* niggliite (PtSn): BLYP formation energy per atom -0.5 eV/atom; vs lab value: formation enthalpy = -117 kJ/mol (give or take 0.022, at 298 K, by direct calorimetry)